Computed values

Calculations on ζ-Nb$_{2}$O$_{5}$ with HSE yield a computed direct band gap of 4.27 eV, a mass per unit volume of 5.24 g/cm3 and a formation energy with respect to competing phases of 20 meV atom⁻¹. In the lab, Nb2O5 (C2/c) shows a density of 5.29 g/cm³ (B, X-ray). In the lab, Nb2O5 (orthorhombic, Pbam) shows a band gap of 3.5 eV.
With HSE, we obtain for cesium mercury scandium selenide (CsHgScSe$_{3}$) (P2$_{1}$/m, monoclinic) a computed direct band gap of 1.96 eV.
Calculations on defect chalcopyrite MgGa$_{2}$Se$_{4}$ with HSE yield a computed direct band gap of 2.97 eV. When it is measured, the band gap is 2.96 eV (defect chalcopyrite-like, tetragonal, powder, 300 K, UV-Vis-NIR diffuse reflectance).
With HSE, we obtain for AgSiP (R3m, rhombohedral) a computed direct band gap of 1.73 eV, a mass per unit volume of 4.43 g/cm3 and a formation energy with respect to competing phases of 40 meV atom⁻¹.